Simulation summary

Q: What does DFT (PBEsol) give for LiVSe$_{2}$ (lithium vanadium selenide) in #164 (at a pressure of 4 GPa)?
A: The magnetic moment per atom is 0.49 μB per atom.

Q: What does PBEsol+SOC give for RuI3 in C2/m?
A: The magnetic moment per atom is 0.01 μB per atom.

Task: estimate the DFT (r2SCAN) result for FeHg$_{2}$Al$_{3}$Ga$_{3}$ intermetallic in #189.
Answer: magnetic moment per atom 0.17 μB per atom

Task: estimate the DFT (PBEsol) result for Sr$_{2}$RuZnO$_{6}$ (strontium ruthenium zinc oxide) in #12.
Answer: magnetic moment per atom 0.20 μB per atom

Q: What does DFT (PBEsol) give for Mn$_{3}$Fe$_{2}$Pd intermetallic in #156 (in the unit cell of Mn$_{3}$Fe$_{2}$Ni)?
A: The magnetic moment per atom is 0.25 μB per atom.

Task: estimate the DFT (PBEsol) result for Rh$_{3}$Co$_{4}$Ni intermetallic in #6.
Answer: magnetic moment per atom 1.06 μB per atom

Q: What does AM05 give for Pu4CeCo3 in No. 140 (remark: doubtful)?
A: The magnetic moment per atom is 2.47 μB per atom.

Task: estimate the DFT (PBEsol) result for Gd$_{2}$Au$_{2}$In intermetallic in #127.
Answer: magnetic moment per atom 2.86 μB per atom

Task: estimate the DFT (r2SCAN) result for IrCo$_{5}$Ni intermetallic in #63.
Answer: magnetic moment per atom 1.52 μB per atom

Q: What does DFT (LDA) give for U$_{2}$RhC$_{2}$ (uranium rhodium carbide) in #139?
A: The magnetic moment per atom is 0.25 μB per atom.

Task: estimate the DFT (LDA) result for MnCr$_{2}$SiSe$_{6}$ in #146 (-2% biaxial strain parallel to (0001)).
Answer: magnetic moment per atom 1.08 μB per atom

Q: What does DFT (r2SCAN) give for Y2CrPt3Si4 in P-4m2?
A: The magnetic moment per atom is 0.27 μB per atom.

Task: estimate the HSE06+D3(BJ) result for C$_{30}$H$_{15}$IN$_{9}$ in #1 (at a pressure of 2 GPa) (remark: doubtful: a missing or small moment may come from starting with too little spin, or none).
Answer: magnetic moment per atom 0.00 μB per atom

Q: What does DFT (r2SCAN) give for Ti$_{2}$MnF$_{9}$ (titanium manganese fluoride) in #164?
A: The magnetic moment per atom is 0.50 μB per atom.

Task: estimate the DFT (PBEsol) result for RhCo4Ga5 in P4/mmm (-1% uniaxial strain along [001]).
Answer: magnetic moment per atom 0.08 μB per atom

Task: estimate the TASK result for PuRh$_{2}$Si$_{2}$ (plutonium rhodium silicide) in #139 (+1% biaxial strain parallel to (100)) (remark: not the ground state).
Answer: magnetic moment per atom 1.16 μB per atom

Q: What does DFT (LDA) give for AlB2-type CrB2 in P6/mmm (+1% uniaxial strain along [0001], other dimensions held)?
A: The magnetic moment per atom is 0.00 μB per atom.

Q: What does DFT (LDA) give for NiTeBr in #160 (in the unit cell of RhTeBr)?
A: The magnetic moment per atom is 0.00 μB per atom.

Experimentally, VPt3 (I4/mmm) has a saturation moment per atom of 0.025 μB (4.2 K, high-field magnetization to 150 kOe).
Q: What does DFT (r2SCAN) give for D022 VPt$_{3}$ (collinear AFM, moments changing sign from one (001) plane to the next)?
A: The magnetic moment per atom is 0.00 μB per atom.

Q: What does HSE06+D3(BJ) give for Ca$_{3}$Fe$_{2}$O$_{5}$Br$_{2}$ in #139 (-4.5% biaxial strain parallel to (001)) (remark: doubtful: the k-mesh, or the interpolation on it, may be too coarse)?
A: The magnetic moment per atom is 0.81 μB per atom.

Q: What does r2SCAN+rVV10 give for Ni$_{5}$Pd intermetallic in #123 (in the ferromagnetic phase)?
A: The magnetic moment per atom is 0.66 μB per atom.

Task: estimate the DFT (LDA) result for CrRuFe$_{2}$ intermetallic in #123 (under uniaxial strain of +2.4% in the [110] direction) (remark: doubtful).
Answer: magnetic moment per atom 0.32 μB per atom

Q: What does optPBE-vdW give for U$_{4}$Te$_{3}$O$_{4}$ in #139 (under uniaxial strain of +3% in the [001] direction)?
A: The magnetic moment per atom is 0.91 μB per atom.

Q: What does DFT (r2SCAN) give for double perovskite Ba$_{2}$CuOsO$_{6}$ (-4.5% biaxial strain in (001), no Poisson relaxation)?
A: The magnetic moment per atom is 0.17 μB per atom.